Within HISS, B1 GdN (on the r2SCAN structure) is found to have a calculated band gap of 0.39 eV. Measurements on GdN (Fm-3m) find a band gap of 0.95 eV (film, 95 nm, optical absorption).
Within QSGW with the vertex, chalcopyrite ZnGeAs₂ (on the r2SCAN structure) is found to have a calculated band gap of 1.17 eV. As measured, it has a band gap of 1.15 eV (chalcopyrite, 300 K).
Na6Si3OS8 in P21/c was studied in optB88-vdW, where its calculated band gap equals 3.40 eV. In experiments on Na6Si3OS8 (monoclinic), the band gap is 3.57 eV.
Ba2YCu4O8 in Cmmm was studied in optB86b-vdW, where its calculated band gap equals 0.00 eV.
Within HSEsol, antifluorite K₂S is found to have a calculated band gap of 3.30 eV.
Zn₂P₂S₆ in C2/m (on the r2SCAN+rVV10 structure) was studied in HISS, where its calculated band gap equals 3.77 eV. Experiment gives it an optical gap of 3.3 eV (taking the gap as direct, at room temperature, from a Tauc plot of absorption, on a single crystal).
Cs3Cu2I5 in Pnma was studied in r²SCAN+D4, where its calculated band gap equals 2.95 eV. In the lab, it shows an optical gap of 4.1 eV (300 K, lowest peak of the photoluminescence excitation spectrum).
Cd₄P₂I₃ in Pbca was studied in r²SCAN0, where its calculated band gap equals 3.30 eV.